When rhombohedral Ni$_3$CoTa$_2$ in #166 is calculated with vdW-DF-C09, the calculated energy band gap is 0.00 eV.
We ran HSE06 on KAuS in Cmcm and found that its calculated energy band gap is 2.95 eV.
When Sc2AsTe in P63/mmc is calculated with rev-vdW-DF2, the calculated energy band gap is 0.00 eV.
We ran r²SCAN+D3(BJ) on cubic AlIrTaLi in #216 (+3% biaxial strain in the (001) plane) and found that its calculated energy band gap is 0.47 eV.
We ran SOGGA11-X on triclinic CaBr$_3$ in #2 and found that its calculated energy band gap is 4.75 eV.
We ran r²SCAN+D3(BJ)-ATM on rhombohedral Sb$_4$S$_3$SeTe$_2$ in #160 and found that its calculated energy band gap is 0.20 eV.
When hexagonal Zn$_3$Rh$_2$La in #191 (-1% uniaxial strain along [1-100]) is calculated with HISS, the calculated energy band gap is 0.00 eV.
When tetragonal GaAgSiSe$_4$ in #82 (on the lattice of AgInSiSe4) is calculated with RS-DDH, the calculated energy band gap is 2.48 eV. As measured, unstrained GaAgSiSe4 (orthorhombic) has a band gap of 2.33 eV (300 K).
We ran rVV10 on N in P42/mnm (at 1 GPa) and found that its calculated energy band gap is 6.18 eV. In the lab, N2 (Pa-3) shows an optical gap of 8.5 eV (film, 6 K, VUV absorption).
We ran HSE06 on tetragonal MgIn$_2$Se$_4$ (magnesium indium selenide) in #121 (-0.8% biaxial strain in the (110) plane) and found that its calculated energy band gap is 1.96 eV.
We ran PBE0-1/3 on tungstenite (tungsten(IV) sulfide) in #194 (at 2 GPa) and found that its calculated energy band gap is 2.39 eV. As measured, WS2 (P63/mmc) at ambient pressure has a band gap of 1.4 eV (bulk, indirect).
When rhombohedral SnPb$_3$S$_4$ in #166 (at 2 GPa) is calculated with HSE06, the calculated energy band gap is 0.37 eV.
We ran LDA (VWN) on rhombohedral AgNiLa$_2$ in #160 and found that its calculated energy band gap is 0.00 eV.
When monoclinic Zn$_2$BeHg$_2$MgS$_6$ in #8 is calculated with r²SCAN50, the calculated energy band gap is 4.78 eV.
When Heusler HfCo2Sn in Fm-3m is calculated with r2SCAN, the calculated energy band gap is 0.00 eV.
We ran HISS on tetragonal Hg$_3$La$_2$Ca in #123 and found that its calculated energy band gap is 0.00 eV.
We ran vdW-DF2 on cubic Li$_6$PO$_5$I in #216 and found that its calculated energy band gap is 4.97 eV.
When tetragonal Cu$_2$LaB$_2$C in #139 is calculated with HSE06, the calculated energy band gap is 0.00 eV.
We ran HSE06 on monoclinic HgZnMgO$_3$ in #10 and found that its calculated energy band gap is 2.05 eV.
We ran HSE06 on orthorhombic GaSc$_5$N$_6$ in #47 and found that its calculated energy band gap is 1.35 eV.
We ran HSE06 on tetragonal Ga$_5$N$_4$As in #119 and found that its calculated energy band gap is 0.00 eV.
When cubic Bi$_3$Ga$_4$Sb in #215 is calculated with LDA, the calculated energy band gap is 0.00 eV.
We ran r2SCAN on pyrite-type SiN$_2$ (+0.5% uniaxial strain along [110]) and found that its calculated energy band gap is 5.70 eV.
We ran rev-vdW-DF2 on tetragonal TiCuNi$_2$ in #139 and found that its calculated energy band gap is 0.00 eV.
When Al2O3 in R3m is calculated with HSE06, the calculated energy band gap is 6.04 eV. Experimentally, Al2O3 (α, R-3c) has a band gap of 8.7 eV (single crystal).
We ran RS-DDH on orthorhombic ordered Cd$_{0.5}$Zn$_{0.5}$Te in #25 (-1% biaxial strain in the (001) plane) and found that its calculated energy band gap is 1.70 eV.
We ran TM on trigonal AlIn$_2$P$_2$As in #156 (-3% biaxial strain in the (0001) plane) and found that its calculated energy band gap is 1.20 eV.
We ran HSE06 on GaCuO2 in C2/m and found that its calculated energy band gap is 2.44 eV. Measurements on GaCuO2 (phase not stated) find an optical gap of 3.6 eV (direct absorption edge, at F and L points).
We ran WC on rhombohedral InBNAs in #160 (+4.5% shear strain between [1-100] and [0001]) and found that its calculated energy band gap is 0.00 eV.
We ran HISS on tetragonal MoCs$_2$Cl$_5$ in #123 (remark: not the ground state) and found that its calculated energy band gap is 2.97 eV.
We ran PBEsol on rhombohedral Cu$_2$Ge$_3$S$_2$Se$_3$ in #160 (at 0.5 GPa) and found that its calculated energy band gap is 0.00 eV.
When caesium silver bismuth bromide double perovskite (+1.5% biaxial strain in the (001) plane) is calculated with WC, the calculated energy band gap is 1.12 eV. Experimentally, unstrained Cs2AgBiBr6 (double perovskite, Fm-3m) has a band gap of 1.95 eV (single crystal, indirect).